DFT results

TiSi₂O₆ (#15) by HSE06 → theoretical minimum direct energy gap 6.24 eV
CaNb3O6 (Immm) by HSE06 → theoretical minimum direct energy gap 0.53 eV, theoretical band gap including spin-orbit coupling 0.50 eV, theoretical density 5.70 g cm⁻³, formation energy ΔEcp relative to the most competing phases 23 meV atom⁻¹
Cs₂TiS₃ (#63) by HSE06 → theoretical minimum direct energy gap 2.23 eV, theoretical band gap including spin-orbit coupling 2.23 eV
LuVO₃ perovskite by r²SCAN+U → theoretical minimum direct energy gap 1.05 eV
Co₇Ge₈NbTe₈ (#1) by HSE06 → theoretical minimum direct energy gap 0.77 eV
SnGeSe₂ (#160) by HSE06 → theoretical minimum direct energy gap 0.44 eV
Ga3AlN4 (P-4m2) by HSE06 → theoretical minimum direct energy gap 3.53 eV, theoretical band gap including spin-orbit coupling 3.52 eV [measured: Ga3AlN4 (alloy, P63mc): band gap 3.95 eV (film, 106 nm, 300 K, spectroscopic ellipsometry)]
Hg₂Nb₂O₇ pyrochlore by HSE06 → theoretical minimum direct energy gap 2.69 eV
NaNdPdO₃ (#12) by HSE06 (remark: 4f levels left out) → theoretical minimum direct energy gap 2.57 eV
scheelite-type samarium(III) arsenate by HSE06 (remark: 4f levels left out) → theoretical minimum direct energy gap 6.13 eV
Ag₂SnSe₃ (#9) by r²SCAN+rVV10 → theoretical minimum direct energy gap 0.23 eV
gamma-Sr₂GeSe₄ by HSE06 → theoretical minimum direct energy gap 2.70 eV, theoretical band gap including spin-orbit coupling 2.58 eV [measured: band gap 2.0 eV (optical)]